Calculated properties

When Ba2MgCrO6 (P4/mmm) is calculated with DFT (r2SCAN), the average DOS within approximately ±0.2 eV of the Fermi level is 0.354 states/eV per atom. We ran optB88-vdW on Ge₂SiC (R3m) and found that its average DOS within approximately ±0.2 eV of the Fermi level is 0.126 states/eV per atom. We ran BLYP on PtPdSi (F-43m) (+1.5% biaxial strain in the (001) plane) and found that its average DOS within approximately ±0.2 eV of the Fermi level is 0.434 states/eV per atom, its average Fermi velocity is 7.244 10⁵ m/s and its average in-plane normal stress (+ tensile, − compressive) is 1.666 GPa. When intermetallic CoCu₃Al₃ (R3m) (biaxial ε_∥ = +2.4%, (0001) plane) is calculated with DFT (PBEsol), the average DOS within approximately ±0.2 eV of the Fermi level is 0.499 states/eV per atom, the spin polarization around the Fermi energy is -15.46 %, the max. atomic spin moment m_s is 0.598 Bohr magnetons, the total energy per atom referenced to zero strain is 10.77 meV/atom and the average in-plane normal stress (+ tensile, − compressive) is 5.522 GPa. We ran revTPSS on TaWNb₂P₄ (tantalum tungsten niobium phosphide) (Amm2) (lattice fixed to that of TaWMo₂P₄) and found that its average DOS within approximately ±0.2 eV of the Fermi level is 0.286 states/eV per atom. When PtPdGeSi (Pm) (biaxial ε_∥ = +2%, (010) plane) is calculated with vdW-DF-cx, the average DOS within approximately ±0.2 eV of the Fermi level is 0.261 states/eV per atom. We ran DFT (PBEsol) on CaCu5-type YNi₅ and found that its average DOS within approximately ±0.2 eV of the Fermi level is 1.036 states/eV per atom, its spin polarization around the Fermi energy is -21.63 % and its max. atomic spin moment m_s is 0.371 Bohr magnetons. When Li₂IrMoO₆ (lithium iridium molybdenum oxide) (R3) is calculated with DFT (PBEsol), the average DOS within approximately ±0.2 eV of the Fermi level is 0.479 states/eV per atom, the spin polarization around the Fermi energy is -48.27 % and the max. atomic spin moment m_s is 0.525 Bohr magnetons. When intermetallic Fe₇Co (Im3̄m) (under uniaxial strain of -3% in the [110] direction) is calculated with DFT (PBE), the average DOS within approximately ±0.2 eV of the Fermi level is 0.759 states/eV per atom, the spin polarization around the Fermi energy is 24.71 %, the max. atomic spin moment m_s is 2.439 Bohr magnetons and the σ (uniaxial, tension positive) is -6.941 GPa. We ran DFT (r2SCAN) on intermetallic TaCd₃ (Pm3̄m) (biaxial ε_∥ = +0.5%, (001) plane) and found that its average DOS within approximately ±0.2 eV of the Fermi level is 0.354 states/eV per atom, its average Fermi velocity is 5.514 10⁵ m/s, its total energy per atom referenced to zero strain is 0.318 meV/atom and its average in-plane normal stress (+ tensile, − compressive) is 0.745 GPa. When AlVO2Se2 (P-6m2) is calculated with PBE+D3(BJ) (remark: doubtful), the average DOS within approximately ±0.2 eV of the Fermi level is 0.501 states/eV per atom and the spin polarization around the Fermi energy is -32.47 %. When TiVO₄ (titanium vanadium oxide) (Cmmm) is calculated with DFT (PBEsol), the average DOS within approximately ±0.2 eV of the Fermi level is 0.484 states/eV per atom, the spin polarization around the Fermi energy is 99.04 % and the max. atomic spin moment m_s is 0.923 Bohr magnetons. When TiMo₃CN₃ (P3m1) (biaxial ε_∥ = +0.8%, (0001) plane) is calculated with DFT (r2SCAN), the average DOS within approximately ±0.2 eV of the Fermi level is 0.320 states/eV per atom, the total energy per atom referenced to zero strain is 2.774 meV/atom and the average in-plane normal stress (+ tensile, − compressive) is 5.575 GPa. We ran rev-vdW-DF2 on Ni₂OSI₂ (Pmm2) and found that its average DOS within approximately ±0.2 eV of the Fermi level is 0.554 states/eV per atom. When B2 CoFe (Pm-3m) is calculated with LAK, the average DOS within approximately ±0.2 eV of the Fermi level is 0.304 states/eV per atom, the average Fermi velocity is 7.393 10⁵ m/s, the spin polarization around the Fermi energy is -16.57 % and the max. atomic spin moment m_s is 3.045 Bohr magnetons. Experimentally, it has an ordered moment of 3 μB (B2, for Fe, ordered alloy, approximate value, polarised neutron diffraction). When HfWN₂ (hafnium tungsten nitride) (P6̄m2) is calculated with DFT (r2SCAN), the average DOS within approximately ±0.2 eV of the Fermi level is 0.307 states/eV per atom. When intermetallic Ru₂CoNiPt₄ (R3̄m) (lattice fixed to that of Ru₂CoNiAl₄) is calculated with DFT (PBEsol), the average DOS within approximately ±0.2 eV of the Fermi level is 1.384 states/eV per atom, the spin polarization around the Fermi energy is -3.91 % and the max. atomic spin moment m_s is 1.262 Bohr magnetons. When Sn₂AsBr (Amm2) (P = 1 GPa) is calculated with r2SCAN+rVV10 (remark: doubtful), the average DOS within approximately ±0.2 eV of the Fermi level is 0.106 states/eV per atom. We ran DFT (PBEsol) on a 2D slab of HfSnSe₄ (hafnium tin selenide) and found that its average DOS within approximately ±0.2 eV of the Fermi level is 0.197 states/eV per atom. We ran DFT (PBEsol) on Hf4CN2 (I-4m2) (-2.4% biaxial strain in the (100) plane, other dimensions held) and found that its average DOS within approximately ±0.2 eV of the Fermi level is 0.519 states/eV per atom and its average in-plane normal stress (+ tensile, − compressive) is -14.96 GPa. We ran DFT (r2SCAN) on intermetallic IrCuAl (C2/m) (P = 4 GPa) and found that its average DOS within approximately ±0.2 eV of the Fermi level is 0.481 states/eV per atom. We ran DFT (PBEsol) on intermetallic Nb₃W₄Mo (Cmm2) (biaxial ε_∥ = +2%, (001) plane) and found that its average DOS within approximately ±0.2 eV of the Fermi level is 0.643 states/eV per atom. When a sheet of WMo2ReS8 (+1.2% biaxial strain in its plane) is calculated with DFT (PBE), the average DOS within approximately ±0.2 eV of the Fermi level is 0.338 states/eV per atom, the total energy per atom referenced to zero strain is 3.079 meV/atom and the avg. in-plane σ_2D (tension > 0) is 1.476 N/m. We ran DFT (PBE) on body-centered cubic Nb and found that its average DOS within approximately ±0.2 eV of the Fermi level is 1.539 states/eV per atom and its average Fermi velocity is 5.524 10⁵ m/s. We ran RPBE on TiCo2Al (P4/mmm) and found that its average DOS within approximately ±0.2 eV of the Fermi level is 0.431 states/eV per atom, its average Fermi velocity is 3.336 10⁵ m/s, its spin polarization around the Fermi energy is 68.05 % and its max. atomic spin moment m_s is 0.605 Bohr magnetons. When TiCo2Al (Fm-3m) is measured, the ordered moment is 0.35 μB (for Co). We ran r2SCAN+D3(BJ) on CaCu5-type SrCu5 (P6/mmm) (+4.5% biaxial strain in the (0001) plane) and found that its average DOS within approximately ±0.2 eV of the Fermi level is 0.401 states/eV per atom. When NbMo3C2N2 (Pmm2) is calculated with DFT (r2SCAN), the average DOS within approximately ±0.2 eV of the Fermi level is 0.199 states/eV per atom. We ran DFT (r2SCAN) on intermetallic TiMoAl₄ (Amm2) and found that its average DOS within approximately ±0.2 eV of the Fermi level is 0.575 states/eV per atom. We ran DFT (LDA) on GeV₃C₃Sn (P3m1) and found that its average DOS within approximately ±0.2 eV of the Fermi level is 0.705 states/eV per atom. When HfZr₂TiN₄ (hafnium zirconium titanium nitride) (Pmm2) is calculated with LDA (VWN), the average DOS within approximately ±0.2 eV of the Fermi level is 0.286 states/eV per atom. We ran DFT (PBE) on K2HgAs (P63/mmc) (-1% biaxial strain in the (10-10) plane) and found that its average DOS within approximately ±0.2 eV of the Fermi level is 0.486 states/eV per atom. When CaNi₂As₂ (calcium nickel arsenide) (I4/mmm) (lattice fixed to that of EuNi₂As₂) is calculated with SCAN, the average DOS within approximately ±0.2 eV of the Fermi level is 0.468 states/eV per atom.